First-principles data

* WRu<sub>2</sub>Cu (space group Fm-3m): PET-OMat-S (machine-learned potential) (remark: without LO-TO splitting) highest optical phonon frequency at Γ 208 cm-1
* scheelite-type ScVO4 (space group I41/a): DFT-PBEsol (remark: without LO-TO splitting) highest optical phonon frequency at Γ 822 cm-1; vs measured: highest zone-centre phonon = 826.1 cm⁻¹ (powder, Raman)